Simulation summary

[PBEsol] trigonal YLuO3 (space group P3m1, #156): volume per atom = 12.7 Å³/atom
[PBE] orthorhombic LaCoO3 (space group Imma, #74), without spin polarization: volume per atom = 11.3 Å³/atom [experiment: LaCoO3 (Pm-3m): volume 11.15 Å³/atom (diffraction)]
[PBEsol] tetragonal La2TiGaO6 (space group P4/mmm, #123): volume per atom = 11.8 Å³/atom
[r2SCAN] tetragonal BaPd2As2 (space group P4/mmm, #123): volume per atom = 22.3 Å³/atom